First-principles data

cubic strontium hafnate, uniaxially strained by +1.6% along [110], zero transverse strain | optB88-vdW | calculated band gap: 3.81 eV [experiment: unstrained SrHfO3 (cubic perovskite, Pm-3m): band gap = 6.1 eV]
Sr2RuSnO6 in C2/m | MACE-MPA-0 (machine-learned potential) | shear modulus (Hill average): 46.67 GPa | Young's modulus (Hill average): 126.1 GPa | Poisson's ratio (Hill average): 0.351 | longitudinal speed of sound in a polycrystal: 5.749 km/s | transverse speed of sound in a polycrystal: 2.756 km/s | elastic Debye temperature: 389.7 K
InAl3YN5 in Imm2 | SCAN | electron effective mass: 0.47 m_e
SnSi3CGe3 in Cm, +2.4% uniaxial deformation along [001] | PBE | energy relative to the unstrained cell: 5.186 meV/atom | uniaxial stress, positive in tension: 3.343 GPa
lanthanum gallate in Pm-3m | PBEsol | bulk modulus: 194 GPa [experiment: LaGaO3 (Pnma): bulk modulus = 165 GPa (second-order Birch-Murnaghan fit to published V-P data)]
titanium orthosilicate in I4_1md | PBE | lattice constant a: 6.246 Å | lattice constant c: 5.752 Å | density: 4.143 g/cm³ | mean distance to the nearest neighbour: 1.803 Å | shortest distance from O to its first shell of neighbours: 1.754 Å | longest distance from O to its first shell of neighbours: 1.981 Å
TiO2 in P42/mnm, on the lattice of SnO2 | rigid-ion Morse (force field) | shear modulus (Hill average): 66.32 GPa | Young's modulus (Hill average): 165.2 GPa | elastic constant C11: 185.1 GPa | elastic constant C12: 24.34 GPa | elastic constant C13: 89.02 GPa | elastic constant C33: 244.7 GPa [experiment: unstrained TiO2 (P42/mnm): shear modulus = 111.6 GPa (Hill average of measured elastic constants), Young's modulus = 284.2 GPa (density 4250 kg/m3, read from graph), C33 = 484 GPa (single crystal, 300 K); unstrained TiO2 (rutile, P42/mnm): C11 = 273 GPa (single crystal, 293 K), C12 = 176 GPa (single crystal, 293 K), C13 = 149.6 GPa (single crystal, 298 K, adiabatic)]
TaSbO5 in Pmmm | LDA | electron effective mass: 0.41 m_e